ZnSe, (10-10) surface slab, thickness ≈ 10 Å, Te substituted for the outermost Se
functional: DFT (PBE)
avg. NN distance rNN: 2.480 Å
distance between the outermost atomic planes: 9.207 Å
nearest-neighbor distance between a substituted site and the rest of the film: 2.528 Å

TiHfCN [I-4m2]
functional: DFT (r2SCAN)
DOS near EF (about ±0.4 eV): 0.273 states/eV per atom

LiGaS2 [Pmn21], (100) surface, 9.5 Å film
functional: DFT (PBEsol)
calculated band gap: 2.4 eV
experimental value: bulk LiGaS2 (Pna21): band gap 4.15 eV

LaH3(110) surface [Fm-3m], 11.7 Å slab
functional: DFT (PBEsol)
surface formation energy: 0.9 J m-2

ZnTiAs2S8 [C2], sheet, 1 layer
functional: DFT-LDA
calculated band gap: 0.4 eV

Mg4SnPbO8 [F-43m], neutral magnesium vacancy defect, 28-atom host supercell, chemical potentials taken from the elemental phases
functional: DFT (PBE)
formation energy E_f: 8.9 eV

HfSnO4 [P2/c]
functional: DFT (PBE)
mean atomic volume: 14 Å³/atom

Be3ZnSTe2Se [Cm]
functional: MACE-MPA-0+D3(BJ) (machine-learned potential)
heat of formation: -0.5 eV per atom

Mg2GeSiN4 [Pc]
functional: DFT-LDA
hole effective mass (harmonic mean over directions): 1.614 m0

CaCuP(11-20) surface [P63/mmc], 6.0 Å slab
functional: DFT (r2SCAN)
avg. NN distance rNN: 2.448 Å
film thickness t from the outermost nuclear positions: 4.182 Å
closest atom–atom distance: 2.221 Å

W3MoS6O2 [Cm]
functional: PET-MAD-S 1.6+D3(BJ) (machine-learned potential)
mean atomic volume: 17 Å³/atom

NaInO2 [R-3m], (10-10) surface, 4.7 Å film
functional: DFT (PBE)
workfunction: 4.2 eV

TiNbMo2 [Imm2]
functional: PET-OMAD-S (machine-learned potential)
wavenumber of the lowest-lying optical phonon at the Brillouin zone centre (negative if imaginary): 172.4 cm^-1

cubic PdSe2, gold atom occupying a palladium lattice site, 1 of 8 replaced
functional: DFT (r2SCAN)
a-axis length: 6.270 Å
mean dopant–neighbour distance over the 6 closest atoms: 2.730 Å
per-atom volume change ΔV/V0: 1.614 %

HfZrC2 [R-3m]
functional: r²SCAN+SOC
remark: doubtful
DOS near EF (about ±0.4 eV): 0.119 states/eV per atom

MgCdSSe [R3m]
functional: DFT (PBE)
static k value: 9

TaRu3(111) surface [Pm-3m], 4.5 Å slab
functional: PET-OMAD-S (machine-learned potential)
surface formation energy: 2.5 J m-2

RuIr(11-20) surface [P-6m2], 9.5 Å slab
functional: DFT (PBEsol)
avg. NN distance rNN: 2.587 Å
film thickness t from the outermost nuclear positions: 7.878 Å
closest atom–atom distance: 2.562 Å

InGaSe2 [P-3m1]
functional: PBE+D3(BJ)
C13: 11.33 GPa
C33: 38.96 GPa
C44: 9.17 GPa
isotropic Poisson ratio (VRH): 0.262

Sb2SeTe2 [R3m], 2D sheet, thickness 1 layer
functional: r²SCAN+D4
calculated minimum vertical band gap: 0.974 eV
experimental value: bulk Sb2SeTe2 (alloy, R-3m): band gap 0.24 eV (300 K, infrared transmission)

Ag3In [C2/m], (100) surface, 10.1 Å film
functional: DFT (r2SCAN)
workfunction: 4.1 eV

L11 CuNi [R-3m]
functional: DFT (r2SCAN)
mean carrier speed at the Fermi energy: 3.703 10⁵ m/s

Ta2NbSi6 [C222], neutral Nb vacancy, 36-atom cell
functional: optB88-vdW
DOS near EF (about ±0.4 eV): 0.303 states/eV per atom

GaAlS3 [Cm]
functional: HSE06@PBE
calculated band gap: 2.2 eV